Computed values

When In2PAs (P-4m2) (+1.5% biaxial strain in the (001) plane) is calculated with DFT (LDA), the average volume per atom is 27 Å³ per atom.
We ran DFT-PBEsol on In4PAs2Sb (R3m) (under biaxial strain of +2% in the (0001) plane) and found that its average volume per atom is 30 Å³ per atom.
When Sn2S3Se (Pm) (under biaxial strain of +3% in the (100) plane) is calculated with PBE+D3(BJ), the average volume per atom is 24 Å³ per atom.
When VAg2O3 (P21/c) is calculated with PBE+U, the average volume per atom is 14 Å³ per atom.
We ran DFT (LDA) on L12 Rh3Ta (Pm-3m) and found that its average volume per atom is 14 Å³ per atom. Measurements on it find a volume of 14.38 Å³/atom (diffraction).
We ran WC on rock-salt TiC (Fm-3m) and found that its average volume per atom is 10 Å³ per atom. Experimentally, it has a volume of 10.13 Å³/atom (diffraction).
We ran SCAN on damiaoite (In2Pt) and found that its average volume per atom is 21 Å³ per atom. As measured, In2Pt (Fm-3m) has a volume of 21.37 Å³/atom (diffraction).
We ran MACE-MPA-0 (machine-learned potential) on CsAsF6 (R-3) and found that its average volume per atom is 19 Å³ per atom.
We ran SevenNet-l3i5 (machine-learned potential) on InCu2ScO4 (P-3m1) and found that its average volume per atom is 14 Å³ per atom.
When Pb2CdTe3 (C2) is calculated with DFT-PBEsol, the average volume per atom is 33 Å³ per atom.
When NaInO (P4/mmm) is calculated with SevenNet-0 (machine-learned potential), the average volume per atom is 17 Å³ per atom.
We ran DFT-r2SCAN on Tl8C4Te2SeS (R3m) (under biaxial strain of +2% in the (11-20) plane) and found that its average volume per atom is 26 Å³ per atom.
When Ni4EuBaP4 (C2/m) (under biaxial strain of +2.4% in the (100) plane) is calculated with DFT-PBEsol, the average volume per atom is 17 Å³ per atom.
We ran DFT (LDA) on 1T-SnSe2 (P-3m1) (under uniaxial strain of +1.5% in the [11-20] direction) and found that its average volume per atom is 25 Å³ per atom. Experiment gives unstrained SnSe2 (P-3m1) a volume of 25.73 Å³/atom (diffraction).
We ran MACE-MPA-0 (machine-learned potential) on HfMoCN (P3m1) and found that its average volume per atom is 11 Å³ per atom.
We ran SevenNet-l3i5 (machine-learned potential) on AlZr4N3 (P63/mmc) and found that its average volume per atom is 14 Å³ per atom.